{"formula": "rock-salt YN", "sg": "Fm-3m", "case": "+0.75% uniaxial strain along [001]", "experiment": "unstrained YN (Fm-3m): volume 14.65 Å³/atom (diffraction)", "xc": "LDA", "atomic volume [A^3/atom]": 14.1}
{"formula": "antiperovskite Ba3SnO", "sg": "Pm-3m, No. 221", "experiment": "volume 32.34 Å³/atom (diffraction)", "xc": "GGA-PBEsol", "atomic volume [A^3/atom]": 31.3}
{"formula": "Zn2In2GaGe", "sg": "P-1", "case": "P-1 order with 33% unlike pairs", "xc": "PET-OMAD-S (machine-learned potential)", "formation energy per atom [eV/atom]": 0.07}
{"formula": "tetragonal Sr3Pb2O7", "sg": "I4/mmm, No. 139", "xc": "vdW-DF2", "me* [m0]": 0.29}
{"formula": "orthorhombic Ni3Te2", "sg": "Cmcm, No. 63", "xc": "r²SCAN", "formation energy per atom [eV/atom]": -0.10}
{"formula": "2H-copper aluminum oxide", "sg": "P63/mmc, No. 194", "case": "(10-10) in-plane biaxial strain of +1.5%", "xc": "HSE06", "me* [m0]": 0.64}
{"formula": "monoclinic Al2Zr2Se3S3", "sg": "Pm, No. 6", "case": "with the lattice vectors of Sc2Zr2Se3S3", "xc": "rev-vdW-DF2", "electronic DOS in a window of about ±0.2 eV centered on the Fermi energy [states/eV per atom]": 0.362}
{"formula": "orthorhombic Ag2ZnCl4", "sg": "Fmm2, No. 42", "xc": "HSE06", "calculated bandgap [eV]": 3.84}
{"formula": "MgTi4Ag2Zn", "sg": "R-3m", "xc": "GGA-PBEsol", "elastic tensor component C44 [GPa]": 4.49, "maximum local spin moment [Bohr magnetons]": 0.786}
{"formula": "Sc2S2Te", "sg": "Immm", "case": "+1.5% biaxial strain in the (001) plane", "xc": "HSE06", "atomic volume [A^3/atom]": 25.6}
{"formula": "Be2STe", "sg": "I-42d", "xc": "MACE-MPA-0 (machine-learned potential)", "lowest zone-centre optic mode frequency (negative when imaginary) [cm-1]": 116.3}
{"formula": "C2HgN2Se2", "sg": "C2/m", "case": "at 0.5 GPa", "xc": "TM", "calculated bandgap [eV]": 1.98}
{"formula": "Sc4FePd2Zn", "sg": "R-3m", "xc": "GGA-PBEsol", "bulk modulus B [GPa]": 113}
{"formula": "orthorhombic Rb4KI5", "sg": "Immm, No. 71", "xc": "GGA-PBEsol", "remark": "without LO-TO splitting", "maximum zone-center phonon frequency (no LO-TO splitting) [cm-1]": 107}
{"formula": "tetragonal Fe5InAl4", "sg": "P4/mmm, No. 123", "xc": "MACE-MPA-0 (machine-learned potential)", "atomic volume [A^3/atom]": 12.8}
{"formula": "MnFe3C4", "sg": "Pmm2", "xc": "HSE06", "remark": "doubtful: it includes the strain energy of another functional's geometry", "formation energy per atom [eV/atom]": 1.44}